Task: estimate the PBEsol result for ordered Mg<sub>0.5</sub>Zn<sub>0.5</sub>Te [P3m1, trigonal].
Answer: volume 31 Å³ per atom

Q: What does PBEsol give for Mn3WP2As2 [Pm] (+2.4% biaxial strain in the (001) plane)?
A: The volume is 14 Å³ per atom.

Task: estimate the SevenNet-0 (machine-learned potential) result for MnRhCd<sub>2</sub> [Fm-3m, cubic].
Answer: volume 17 Å³ per atom

Q: What does r2SCAN give for PtCoGeSi [P2<sub>1</sub>/m, monoclinic]?
A: The volume is 14 Å³ per atom.

Task: estimate the PBE result for ordered Ge<sub>0.25</sub>Si<sub>0.75</sub>O<sub>2</sub> [P2/m, monoclinic].
Answer: volume 8 Å³ per atom

Q: What does PET-OMat-S (machine-learned potential) give for LaVTaO<sub>6</sub> [P312, trigonal]?
A: The volume is 14 Å³ per atom.

Task: estimate the GFN1-xTB (tight binding) result for SnSi<sub>5</sub>Ge<sub>6</sub> [Pmm2, orthorhombic] (+1.5% uniaxial strain along [010]).
Answer: volume 24 Å³ per atom

Q: What does PBEsol give for NiAs-type CoAs?
A: The volume is 13 Å³ per atom.
In experiments on CoAs (Cmcm), the volume is 13.43 Å³/atom (diffraction).

Task: estimate the PET-MAD-S 1.6 (machine-learned potential) result for TiMoSi<sub>2</sub> [Pmmm, orthorhombic].
Answer: volume 14 Å³ per atom

Task: estimate the PBEsol result for TiCoNi<sub>2</sub>Al<sub>4</sub> [Pm, monoclinic].
Answer: volume 14 Å³ per atom

Task: estimate the GFN1-xTB (tight binding) result for 27R-SiC [R3m] (+1% biaxial strain in the (0001) plane).
Answer: volume 11 Å³ per atom
Experimentally, unstrained SiC (27-layer polytype, R3m) has a volume of 10.34 Å³/atom (diffraction).

Task: estimate the MACE-MPA-0 (machine-learned potential) result for Mo<sub>2</sub>C [Pbcn, orthorhombic] (+1% biaxial strain in the (001) plane).
Answer: volume 13 Å³ per atom

Q: What does PET-OMat-S (machine-learned potential) give for In<sub>4</sub>NSb<sub>3</sub> [Amm2, orthorhombic]?
A: The volume is 30 Å³ per atom.

Q: What does MACE-MPA-0+D3(BJ) (machine-learned potential) give for SbAsP2 [P1]?
A: The volume is 21 Å³ per atom.

Q: What does PBEsol give for Hg2STe [P-4m2] (+0.5% uniaxial strain along [001])?
A: The volume is 30 Å³ per atom.

Task: estimate the PBEsol result for MgZnSn<sub>2</sub>O<sub>6</sub> [R3, rhombohedral].
Answer: volume 11 Å³ per atom

Q: What does Stillinger-Weber (force field) give for Cd<sub>2</sub>Zn<sub>6</sub>S<sub>7</sub>Se [Cm, monoclinic] (-0.75% biaxial strain in the (010) plane)?
A: The volume is 21 Å³ per atom.

Task: estimate the PET-OMat-S (machine-learned potential) result for TaNbVN<sub>3</sub> [P3m1, trigonal].
Answer: volume 10 Å³ per atom

Task: estimate the PBE+D3(BJ) result for TiSnS2Se2 [P3m1].
Answer: volume 22 Å³ per atom

Q: What does PBE give for Na<sub>3</sub>SeS<sub>2</sub> [P4/mmm, tetragonal]?
A: The volume is 20 Å³ per atom.

Q: What does SevenNet-0 (machine-learned potential) give for CaO<sub>2</sub> [I4/mmm, tetragonal]?
A: The volume is 13 Å³ per atom.

Q: What does PET-OMAD-S (machine-learned potential) give for ordered ZnS<sub>0.8</sub>Te<sub>0.2</sub> [I-4m2, tetragonal] (+0.5% biaxial strain in the (001) plane)?
A: The volume is 21 Å³ per atom.

Task: estimate the r2SCAN result for chalcopyrite ZnSiP<sub>2</sub> [I-42d, tetragonal].
Answer: volume 19 Å³ per atom

Q: What does LDA give for RuAl<sub>2</sub> [I4/mmm, tetragonal]?
A: The volume is 13 Å³ per atom.